| Formula | Space group | Case | Method | Remark | Result | expt. |
|---|---|---|---|---|---|---|
| (10-1)-oriented Pb2TiOF6 surface | P1, no. 1 | - | r2SCAN | - | surface energy γ 0.27 J/m2 | - |
| Rb3Ti8N12 | P2/m, no. 10 | - | r2SCAN | - | total magnetic moment per atom 0.00 Bohr magnetons per atom | - |
| Ba3V2O8 (barium orthovanadate) | R-3m, no. 166 | - | r²SCAN+U | - | theoretical bandgap energy 4.22 eV | optical gap = 4.0 eV (rhombohedral, fundamental absorption boundary, optical absorption) |
| AuAl | Pnma, no. 62 | - | LDA | - | total magnetic moment per atom 0.00 Bohr magnetons per atom | - |
| Li4Fe3CrO8 | P-4m2, no. 115 | - | a search for hops corrected in HSE06 (with a learned potential, which alone relaxed some or all structures) | - | activation energy for lithium migration by the vacancy mechanism along the most favourable path, calculated with HSE06 0.84 eV | - |
| TlSiAsO6 | P312, no. 149 | - | HSE06 | - | theoretical minimum vertical gap between the valence and conduction bands 3.42 eV; theoretical SOC-corrected band gap 3.00 eV | - |
| monoclinic double perovskite Sr2ScNbO6 | - | - | r2SCAN | - | total magnetic moment per atom 0.00 Bohr magnetons per atom | - |
| (10-12)-oriented FeMoN2 surface | P63/mmc, no. 194 | - | r2SCAN | - | surface energy γ 2.34 J/m2 | - |
| YBiO4 | P2/c | - | r2SCAN | - | theoretical density 7.61 g/cm³; E_compound − E_competing phases -7 meV per atom; E_coh 5.14 eV atom⁻¹ | - |
| (111)-oriented L12 tantalum trialuminide surface | - | - | RPBE | - | O adsorption energy (RPBE) -0.97 eV | - |
| BaAl2HfO6 | P-1 | - | HSE06 | - | theoretical bandgap energy 6.52 eV | - |
| TiGeBAsO8 | P31, no. 144 | neutral vacancy on the O sublattice (V_O), in the oxygen-rich limit | HSE06 | - | defect formation enthalpy ΔHf 1.39 eV | - |
| GeVO4 | Cmcm | - | HSE06 | the magnetic order is undecided | maximum local moment m_max 0.77 Bohr magnetons; μ0M 0.00 T; lowest energy among non-FM spin configurations, referenced to FM -1 meV per magnetic atom | - |
| ZrSe2 (zirconium diselenide) | Cmcm, no. 63 | - | r²SCAN+rVV10 | - | total magnetic moment per atom 0.00 Bohr magnetons per atom | - |
| Ag4Mg8ZnAl3Te16 | P-4m2 | - | r2SCAN | - | total magnetic moment per atom 0.00 Bohr magnetons per atom | - |
| (0001)-oriented 211 MAX phase Ta2AlC surface | - | - | r2SCAN | - | surface energy γ 2.56 J/m2 | - |
| AcNiGa | P4/nmm | (001) surface, no spin | r2SCAN | - | work function φ 2.13 eV | - |
| Ba2SrO(O2)2 | I4/mmm, no. 139 | - | r2SCAN | - | theoretical density 5.41 g/cm³; E_compound − E_competing phases 48 meV per atom; E_coh 4.77 eV atom⁻¹ | - |
| (112)-oriented TaGa2Al surface | I4/mmm, no. 139 | - | RPBE | - | C adsorption energy (RPBE) 2.37 eV | - |
| Ba2Fe2O5 (dibarium ferrite) | Imma, no. 74 | - | r²SCAN+U | - | total magnetic moment per atom 0.00 Bohr magnetons per atom | - |
| TiB | Pnma | - | r2SCAN | - | Wulff-averaged surface energy 3.06 J/m2; Wulff area fraction of the main facet family 24 %; flatness of the equilibrium crystal shape 1.01; crystal elongation from the Wulff construction 1.06; sphericity of the Wulff shape 0.95; formation energy of a 5 nm nanoparticle -0.637 eV atom⁻¹ | - |
| La6AgSb5 | C2/m, no. 12 | - | r2SCAN | - | shear modulus of elasticity 26 GPa; Young's modulus (Y) 66 GPa | - |
| (010)-oriented Mg2SnSeI4 surface | Cmcm, no. 63 | - | r2SCAN | - | IP 5.53 eV | - |
| Cu16Zn7PdSi8Te16S16 | P2, no. 3 | - | r²SCANh | - | total magnetic moment per atom 0.00 Bohr magnetons per atom | - |
| FeSi-type ruthenium monosilicide | - | - | HSE06 | - | theoretical minimum vertical gap between the valence and conduction bands 0.83 eV; theoretical SOC-corrected band gap 0.65 eV | band gap = 0.26 eV (electrical transport), band gap = 0.31 eV (activated resistivity) |
| (10-11)-oriented Cu2MnN2 surface | R-3m, no. 166 | - | r2SCAN | - | work function φ 5.33 eV | - |
| Hf3ZrSi2 | P-62m | - | r2SCAN | - | compression modulus 142 GPa | - |
| La5NSe4 | P-1 | no spin | r2SCAN | - | ΔEf -2.08 eV atom⁻¹ | - |
| MgCdBe2Te4 | I-42m, no. 121 | - | HSE06 | - | theoretical bandgap energy 2.88 eV | - |
| delafossite copper tantalum nitride | - | - | HSE06 | - | theoretical bandgap energy 1.53 eV | optical gap = 1.5 eV (powder, diffuse reflectance) |
| Lu2Hf2O7 (lutetium hafnate) | Cm, no. 8 | (201) surface | r2SCAN | - | surface energy γ 1.08 J/m2 | - |
| TaIrAs | Pnma, no. 62 | - | r2SCAN | - | theoretical density 15.93 g/cm³; E_compound − E_competing phases 356 meV per atom; E_coh 6.30 eV atom⁻¹; total density of states (TDOS) at EF 0.50 per eV per atom | - |